Simulation summary

Within DFT-r2SCAN, La$_2$Lu$_2$S$_4$TeSe (C2) is found to have an average volume per atom of 30.8 Å^3/atom. Within DFT-r2SCAN, the platinum copper telluride PtCuTe$_4$ (P2/m) is found to have an average volume per atom of 25.2 Å^3/atom. Within PET-MAD-S 1.6 (machine-learned potential), intermetallic La$_3$ZnCd$_2$ (P4/mmm) is found to have an average volume per atom of 28.7 Å^3/atom. HfVTi2N4 (Pmm2) was studied in r2SCAN+D3(BJ)+SOC, where its average volume per atom equals 9.7 Å^3/atom. AgTeF6 (Fm-3m) (+1.6% biaxial strain in the (111) plane) was studied in HISS, where its average volume per atom equals 20.8 Å^3/atom. intermetallic NiAuSn$_4$ (P4/mmm) was studied in DFT (LDA), where its average volume per atom equals 21.7 Å^3/atom. InAl2BN4 (P-42m) (+2% biaxial strain in the (001) plane) was studied in DFT-PBEsol, where its average volume per atom equals 10.4 Å^3/atom. Within DFT-HSE06, intermetallic Rh$_4$Sn$_3$Pb$_5$ (P-43m) (-1.2% uniaxial strain along [110]) is found to have an average volume per atom of 22.6 Å^3/atom. intermetallic Mg$_2$ScSn (P4/mmm) (-1.2% biaxial strain in the (001) plane) was studied in CHGNet 0.3.0 (machine-learned potential), where its average volume per atom equals 22.2 Å^3/atom. intermetallic AuCuIn$_4$ (P4/mmm) was studied in DFT-HSE06, where its average volume per atom equals 22.5 Å^3/atom. the calcium gallium nitride CaGaN (P4$_2$/mmc) was studied in HISS, where its average volume per atom equals 16.8 Å^3/atom. Measurements on CaGaN (P4/nmm) find a volume of 16.05 Å³/atom (diffraction). Within vdW-DF-cx, Sr3VPO8 (R3m) (at 2.5 GPa) is found to have an average volume per atom of 13.0 Å^3/atom. the barium lithium silver phosphide Ba$_4$Li$_3$AgP$_4$ (Imm2) was studied in DFT-r2SCAN, where its average volume per atom equals 25.8 Å^3/atom. Within DFT-HSE06, the strontium magnesium oxide SrMgO$_2$ (P3$_1$21) is found to have an average volume per atom of 15.3 Å^3/atom. Ba2ZnO2BrCl (Cm) was studied in HISS+SOC, where its average volume per atom equals 24.1 Å^3/atom. intermetallic YScPdCu (F-43m) was studied in r2SCAN+D3(BJ)-ATM, where its average volume per atom equals 19.1 Å^3/atom.